Computed values

Within MACE-MPA-0 (machine-learned potential), tetragonal Mg₄Sc₅Ni (P4/mmm) (-1% uniaxial strain parallel to [001]) is found to have an average volume per atom of 22.1 Å^3/atom.
Within r²SCAN, hexagonal CeNiCd (P6̄2m) is found to have an average volume per atom of 20.3 Å^3/atom.
tetragonal WPd₃Cu₂ (P4/mmm) (+2% isotropic strain within the (001) plane) was studied in TASK, where its density of states within about 0.2 eV of the Fermi energy equals 0.476 states/eV per atom.
tetragonal MnNi₅Ga₂ (I4/mmm) was studied in r²SCAN (remark: not the ground state), where its calculated bandgap equals 0.00 eV.
Within mTASK, rhombohedral Na₂LiCu₃Si₆ (R32) is found to have a calculated bandgap of 0.00 eV.
Within GGA-PBEsol, rhombohedral ordered Mg₀.₈Zn₀.₂S (R3m) (with the lattice vectors of Mg₄ZnSe₅) is found to have a Voigt–Reuss–Hill shear modulus of 21.22 GPa, a Young's modulus (Voigt–Reuss–Hill average) of 51.78 GPa, an elastic stiffness c11 of 62.85 GPa, an elastic stiffness c12 of 17.25 GPa and an elastic stiffness c13 of 11.80 GPa.
NbPt3 (Pm-3m) (+0.75% uniaxial strain along [001]) was studied in r²SCAN, where its average volume per atom equals 15.7 Å^3/atom. In experiments on unstrained NbPt3 (P21/m), the volume is 15.35 Å³/atom (diffraction).
Within GGA-PBEsol, rhombohedral Y₃AlTe₆ (R3̄) (with the lattice vectors of Sc₃AlTe₆) is found to have a density of states within about 0.2 eV of the Fermi energy of 0.151 states/eV per atom.
tetragonal Pb₂FeMoO₆ (P4/mmm) was studied in GGA-PBEsol, where its calculated bandgap equals 0.00 eV.
orthorhombic Cu₂CdSiSe₄ (Ama2) was studied in LDA, where its density of states within about 0.4 eV of the Fermi energy equals 0.347 states/eV per atom.
Within PET-OMat-S (machine-learned potential), hexagonal ScSe (P6₃/mmc) (with the lattice vectors of ScTe) is found to have an elastic stiffness c44 of 26.07 GPa, a ν (Hill average) of 0.185, a v_L (polycrystal) of 3.937 km/s, a transverse elastic wave velocity in the polycrystal of 2.448 km/s and a Debye temperature Θ_D from the average sound velocity of 271.2 K.
Within PET-MAD-S 1.6 (machine-learned potential), Sc3RhGaAl2SnGe (Imm2) is found to have a transverse elastic wave velocity in the polycrystal of 3.233 km/s and a Debye temperature Θ_D from the average sound velocity of 404.4 K.
Within MACE-MPA-0 (machine-learned potential), monoclinic Y₃ScIn₄O₁₂ (Pm) is found to have a ΔE_f of -2.64 eV per atom.
cubic Fe₆AlSnC₂ (Fm3̄m) was studied in GGA-PBEsol, where its ΔE_f equals -0.15 eV per atom.
triclinic C₄H₆O₂Te₂ (P1̄) was studied in rVV10 (remark: doubtful), where its m_e* equals 1.65 m₀.
Within r²SCAN, hexagonal CrWPt₆ (P6̄m2) is found to have a bulk modulus of 268 GPa.
orthorhombic SrCaMgPAs (Cmc2₁) ((100)-plane biaxial strain: +3.6%, cell clamped out of plane) was studied in GLLB-SC, where its hole effective mass (harmonic mean over directions) equals 0.541 m₀.
monoclinic YScN₂ (C2/m) (-4.5% uniaxial strain parallel to [010]) was studied in GGA-PBEsol, where its average volume per atom equals 12.4 Å^3/atom.
Within M11, cubic Ag₂Se (Pn3̄m) is found to have a calculated smallest valence-to-conduction band gap at the same k-point of 7.530 eV. Experimentally, Ag2Se (P212121) has a band gap of 0.07 eV (approximate).
Within HSE06, trigonal Sr₃Ta₂TiO₉ (P3̄m1) is found to have an elastic stiffness c33 of 296.7 GPa, an elastic stiffness c44 of 117.3 GPa, a ν (Hill average) of 0.281, a v_L (polycrystal) of 6.712 km/s, a transverse elastic wave velocity in the polycrystal of 3.704 km/s and a Debye temperature Θ_D from the average sound velocity of 527.0 K.
Within PET-OMat-S (machine-learned potential), Ba5Cd (C2/m) (remark: without LO-TO splitting) is found to have an ω_max(Γ) of 82 cm-1.
tetragonal Cd₄Bi₂O (I4/mmm) was studied in GGA-PBEsol, where its density of states within about 0.2 eV of the Fermi energy equals 0.325 states/eV per atom.
monoclinic Ba₂SnO₂Se₂ (P2₁/m) was studied in r²SCAN, where its density ρ equals 5.549 g/cm^3, its avg. NN distance r_NN equals 2.343 Å, its cell length a equals 7.017 Å, its cell parameter along the b axis equals 6.393 Å, its cell parameter along the c axis equals 8.098 Å and its lattice angle β of the conventional cell equals 106.1 °.
tetragonal TaRu₂Al₅ (I4/mmm) was studied in r2SCAN+rVV10, where its average volume per atom equals 14.7 Å^3/atom.
Within r²SCAN, orthorhombic V₄CoNi₃Si₄ (Pmm2) (pressure: 6 GPa) is found to have an average volume per atom of 13.0 Å^3/atom.
Within vdW-DF-C09, AgCu2Al3 (P-3m1) is found to have a density of states within about 0.2 eV of the Fermi energy of 0.323 states/eV per atom.
Within PET-OMat-S (machine-learned potential), monoclinic LuScC₃N₆ (Cm) is found to have a bulk modulus of 110 GPa.
AgAlTe2 (I-42d) (-3% biaxial strain in the (100) plane) was studied in r²SCAN, where its m_e* equals 0.14 m₀.
CsZn4P2As (P4/mmm) was studied in LDA (remark: without LO-TO splitting), where its ω_max(Γ) equals 326 cm-1.
tetragonal CsRbIrCl₄Br₂ (I4̄m2) (+3.6% isotropic strain within the (001) plane) was studied in r²SCAN, where its density of states within about 0.2 eV of the Fermi energy equals 0.566 states/eV per atom, its electron spin polarization in an energy window around E_F equals -96.17 %, its highest spin magnetic moment among all atomic sites equals 0.560 μB, its strain energy per atom equals 3.595 meV atom⁻¹ and its avg. in-plane stress (+ = tension) equals 0.549 GPa.
cubic IrPt (Pm3̄m) was studied in MS-B86bl, where its density of states within about 0.2 eV of the Fermi energy equals 1.441 states/eV per atom, its mean Fermi velocity ⟨v_F⟩ equals 3.693 10⁵ m/s and its energy relative to the I41/amd phase equals 366.8 meV atom⁻¹.
tetragonal NiCo₂Ge₂ (P4/mbm) (pressure: 20 GPa) was studied in r²SCAN, where its average volume per atom equals 11.0 Å^3/atom.